crystal  space group  case  theory  remark  result  experiment
Mg3Sc3Tl2  Amm2  -  MACE-MPA-0 (machine-learned potential)  -  average volume per atom 23.3 A^3/atom  -
BrCl2ISr2  R3m  -  PET-MAD-S 1.6+D3(BJ) (machine-learned potential)  -  average volume per atom 33.7 A^3/atom  -
I6PbSnTl2  P4/mmm  -  GGA-PBEsol  -  lowest zone-centre optic mode frequency (negative when imaginary) -43.37 cm⁻¹  -
AlCdInO4  R3m  biaxial ε_∥ = +0.75%, (0001) plane  GGA-PBEsol  -  lowest zone-centre optic mode frequency (negative when imaginary) 69.07 cm⁻¹  -
MoSe4Zr  P-6m2  -  r2SCAN+rVV10  -  ΔH_f -1.00 eV per atom  -
As2Cl2NbV  P2/m  biaxial ε_∥ = +3%, (010) plane  WC  -  magnetic moment per atom 0.00 Bohr magnetons per atom  -
Sc4Mn2In5  Ibam  -  GGA-PBE  -  ΔH_f -0.19 eV per atom  -
Ag3Sb  P-6m2  biaxial ε_∥ = +1%, (0001) plane  GGA-PBE  doubtful  density of states N(E) averaged over approximately E_F ± 0.2 eV 0.354 states/eV per atom; mean Fermi velocity ⟨v_F⟩ 9.556 10⁵ m/s  -
GaBAsSb  R3m  -  GGA-PBE  -  density of states N(E) averaged over approximately E_F ± 0.2 eV 0.325 states/eV per atom; mean Fermi velocity ⟨v_F⟩ 9.612 10⁵ m/s  -
CdS4Zn3  P3m1  +2% (0001) biaxial strain, out-of-plane dimension fixed  TPSS  -  conduction-band effective mass 0.17 mₑ  -
Nb2O5  P2/m  -  optB88-vdW  -  average volume per atom 14.2 A^3/atom  Nb2O5 (C2/c): volume = 11.91 Å³/atom (diffraction)
Ir2NbO8Ru  Cmm2  +1.6% axial strain in the [001] direction  vdW-DF-cx  -  density of states N(E) averaged over approximately E_F ± 0.4 eV 0.443 states/eV per atom; highest spin magnetic moment among all atomic sites 0.002 μ_B  -
Mg4PbSe5  Imm2  -  MACE-MPA-0 (machine-learned potential)  without LO-TO splitting  ω_max(Γ) 279 cm⁻¹  -
AgGaO2  P4/mmm  -  DFT-LDA  -  average volume per atom 12.0 A^3/atom  AgGaO2 (Pna21): volume = 13.59 Å³/atom (293 K, diffraction)
α-quartz O2Si  -  -2% axial strain in the [0001] direction  WC  -  calculated electronic band gap 5.73 eV  unstrained O2Si (α-quartz, P3121): band gap = 8.9 eV
PSe  P-3m1  -  DFT-LDA  -  calculated electronic band gap 0.00 eV  -
Ga2Sb2SeTe5  Cm  -  PBE+D3(BJ)  -  mean bond length between the Ga site and its 6 nearest neighbours 2.899 angstrom  -
AlN5Sc2Y2  Cm  -3.6% axial strain in the [100] direction  r2SCAN+rVV10  -  calculated lowest direct bandgap 1.351 eV  -
MgO3Zn2  P3m1  -  rigid-ion Morse (force field)  -  average volume per atom 11.8 A^3/atom  -
Ag2Al2CuIr  P-4m2  under 16 GPa pressure  LAK  -  density of states N(E) averaged over approximately E_F ± 0.2 eV 0.284 states/eV per atom  -
GeN8Si5  Pm  biaxial ε_∥ = -0.8%, (001) plane  GFN1-xTB (tight binding)  -  E(ε) − E(0) 1.502 meV atom⁻¹; direction-averaged in-plane stress σ_ip (positive for tension) -2.614 GPa  -
cubic perovskite O3PbSn  -  under 3 GPa pressure  SevenNet-l3i5 (machine-learned potential)  -  lowest zone-centre optic mode frequency (negative when imaginary) -106.4 cm⁻¹  -
ZrTiN2  P4/mmm  -1.5% uniaxial strain along [001]  GGA-PBE  -  density of states N(E) averaged over approximately E_F ± 0.2 eV 0.421 states/eV per atom; mean Fermi velocity ⟨v_F⟩ 7.266 10⁵ m/s; E(ε) − E(0) 3.995 meV atom⁻¹; axial stress under uniaxial loading (tensile positive) -7.994 GPa  -
SrBaPb2S6  I-42m  at 2 GPa  GGA-PBEsol  -  volume strain ε_V -4.157 %  -